Calculated properties

Calculations on Rb2Zn3Se4O12 (P21/c) with revPBE yield a formation energy of -1.12 eV per atom.
Calculations on 1T-hafnium ditelluride (P-3m1) with vdW-DF2 yield a lattice constant a of 4.153 Å and a lattice constant c of 7.072 Å. Experiment gives it a = 3.949, c = 6.651 Å (octahedral, metal-rich sample).
With vdW-DF3-opt2, we obtain for monoclinic tungsten(VI) oxide (P21/c) a theoretical band gap of 1.76 eV. Experimentally, it has a band gap of 2.7 eV (indirect).
Calculations on CoB (Pnma) with HSE06+D3 yield a lattice constant a of 4.991 Å, a lattice constant b of 3.023 Å and a lattice constant c of 3.824 Å. Measurements on it find a = 5.25, b = 3.042, c = 3.956 Å (powder X-ray diffraction, on the paper's own axes).